Simulation summary

Q: What does HSE06 give for a neutral barium vacancy defect (VBa) (18-fold site) in Ba₃Au₉Sn₂ (space group C2/m, monoclinic) (supercell size: 28 atoms)?
A: The average DOS within approximately ±0.4 eV of the Fermi level is 0.325 states/eV per atom.

Task: estimate the LDA (VWN) result for Co₂Pt₃Ni (space group P4/mmm, tetragonal).
Answer: average DOS within approximately ±0.4 eV of the Fermi level 1.332 states/eV per atom, degree of spin polarisation around E_F -41.26 % and highest spin moment of any atom 1.899 μ_B

Q: What does LDA give for a (001)-oriented surface of Ti₃MoPt (space group Cmcm, orthorhombic) (6.6 Å thick film)?
A: The average DOS within approximately ±0.2 eV of the Fermi level is 0.991 states/eV per atom.

Task: estimate the LDA result for a neutral Mn vacancy in Cu2MnSiS4 (space group I-42m) (32-atom cell).
Answer: total magnetic moment per cell 13 μ_B and highest spin moment of any atom 4.336 μ_B

Q: What does r2SCAN+rVV10 give for Pb substituting for Ga (site 1 of 5) in In3Ga5Sb8 (space group P3m1) (1 in 15) (remark: doubtful)?
A: The substitution energy is 0.85 eV.

Q: What does HSE06 give for nickel-site tantalum (TaNi) in nickel carbide (space group R3̄c, rhombohedral) (1 in every 24 substituted)?
A: The substitution energy is -0.56 eV.

Task: estimate the PBEsol result for a (101̄0)-oriented surface of Ta₂NiAl₃ (space group P6₃/mmc, hexagonal) (8.8 Å thick film).
Answer: surface energy γ 2.40 J/m2

Q: What does r2SCAN give for Fe₄Ni₃ (space group R3m, rhombohedral)?
A: The cell parameter a is 2.524 Å, the unit cell dimension c is 43.28 Å, the ρ_calc is 8.331 g/cm³, the mean distance to the closest neighbouring atom is 2.496 Å and the shortest interatomic distance is 2.482 Å.

Q: What does HSE06 give for Cu4Al4S4Te3Se (space group Pm)?
A: The mixing enthalpy with respect to Ama2 CuAlSTe and Ama2 CuAlSSe is -3.320 meV/atom.

Q: What does r2SCAN+SOC give for a (110)-oriented surface of Ag₄TeSe₅ (space group I4/m, tetragonal) (18.5 Å thick film)?
A: The average DOS within approximately ±0.2 eV of the Fermi level is 0.487 states/eV per atom.

Task: estimate the HSE12s result for the (100) surface of Rb2ZnAsH (space group P21/m) (13.4 Å film).
Answer: ionization energy 2.57 eV

Task: estimate the HSE06 result for a (112̄0)-oriented surface of AuIn₂SnBi (space group P3m1, trigonal) (6.8 Å thick film).
Answer: average DOS within approximately ±0.2 eV of the Fermi level 0.328 states/eV per atom

Task: estimate the PBEsol result for WNi2 (space group Immm).
Answer: wavenumber of the lowest-lying optical phonon at the Brillouin zone centre (negative if imaginary) 144.0 cm^-1

Task: estimate the r2SCAN result for La₂RuFeSi₄ (space group Amm2, orthorhombic).
Answer: wavenumber of the lowest-lying optical phonon at the Brillouin zone centre (negative if imaginary) 104.5 cm^-1

Q: What does optPBE-vdW give for a sheet of YClBr2 (space group C2/m) (1 layer)?
A: The ionization energy is 7.74 eV.

Q: What does PBEsol give for NbVO₄ (space group Cmcm, orthorhombic)?
A: The average DOS within approximately ±0.4 eV of the Fermi level is 0.445 states/eV per atom, the degree of spin polarisation around E_F is 96.46 % and the highest spin moment of any atom is 1.689 μ_B.

Q: What does MS2 give for tetragonal strontium hafnate (remark: doubtful: it includes the strain energy of another functional's geometry)?
A: The formation energy is -3.40 eV/atom.
When SrHfO3 (monoclinic) is measured, the formation enthalpy is -1827 kJ/mol.

Q: What does r2SCAN+SOC give for the neutral nitrogen self-interstitial (Nᵢ) in HfZr₂MoN₄ (space group P3m1, trigonal) (supercell size: 32 atoms)?
A: The average DOS within approximately ±0.4 eV of the Fermi level is 0.331 states/eV per atom.

Task: estimate the BEEF-vdW result for CoCu₂Al₄ (space group C2/m, monoclinic).
Answer: average DOS within approximately ±0.4 eV of the Fermi level 0.541 states/eV per atom

Task: estimate the HSE06 result for a (100)-oriented surface of double perovskite Cs₂AgAuCl₆ (space group I4/mmm, tetragonal) (10.8 Å thick film).
Answer: surface energy γ 0.09 J/m2

Task: estimate the r2SCAN+D3(BJ) result for AgAuAsPO₄ (space group Pm, monoclinic).
Answer: average distance from P to its 3 nearest neighbors 1.638 Å and average distance from As to its 3 nearest neighbors 1.771 Å

Q: What does PET-OMat-S (machine-learned potential) give for rhodium-site silver (AgRh) in ScRh₂Ni (space group P4/mmm, tetragonal) (1 in every 16 substituted)?
A: The substitution energy is 0.68 eV.

Task: estimate the M06-SX result for iron-site zinc (ZnFe) in strontium iron niobate (space group Fm3̄m, cubic) (1 in every 4 substituted) (remark: not the ground state).
Answer: calculated largest spacing between adjacent energy levels near the Fermi level 2.746 eV, calculated ε(lowest unoccupied) − ε(highest occupied) 0.000 eV, total magnetic moment per cell 14 μ_B and highest spin moment of any atom 4.192 μ_B
Experimentally, undoped Sr2FeNbO6 (cubic double perovskite, Fm-3m) has a band gap of 2.06 eV.

Task: estimate the r2SCAN result for Mg2Hg3Te3SSe (space group C2221).
Answer: formation energy -0.59 eV/atom

Task: estimate the HSE06 result for a (101̄0)-oriented surface of Sr₅Mg (space group P6̄2m, hexagonal) (12.1 Å thick film).
Answer: calculated bandgap 0.00 eV

Q: What does r2SCAN give for TiTa2Mo6 (space group P-31m)?
A: The average DOS within approximately ±0.4 eV of the Fermi level is 0.666 states/eV per atom.

Q: What does PBEsol give for the (110) surface of ThNiPb (space group F-43m) (13.9 Å film)?
A: The surface energy γ is 1.42 J/m2.

Task: estimate the WC result for a (101)-oriented surface of tetragonal LLF (9.2 Å thick film).
Answer: calculated minimum direct band gap 6.608 eV
As measured, bulk LiLuF4 (scheelite, I41/a) has a band gap of 10.4 eV (single crystal).

Q: What does r2SCAN-L give for calcium-site hafnium (HfCa) in calcium tin oxide (space group R3̄, rhombohedral) (1 in every 6 substituted)?
A: The calculated largest spacing between adjacent energy levels near the Fermi level is 1.207 eV and the calculated ε(lowest unoccupied) − ε(highest occupied) is 0.753 eV.
Measurements on undoped CaSnO3 (R-3) find a band gap of 4.4 eV (powder, optical absorption).

Q: What does r2SCAN give for Ti₅Ru (space group P6₃/mmc, hexagonal)?
A: The calculated bandgap is 0.00 eV.

Q: What does OFR2 give for YNi₂Sb₂ (space group P4/nmm, tetragonal) (remark: doubtful: it includes the strain energy of another functional's geometry)?
A: The formation energy is -0.60 eV/atom.

Q: What does mBEEF give for zirconium-site sodium (NaZr) in ZrAgZn₂ (space group P4/mmm, tetragonal) (1 in every 8 substituted) (remark: doubtful: it includes the strain energy of another functional's geometry)?
A: The substitution energy is 1.54 eV.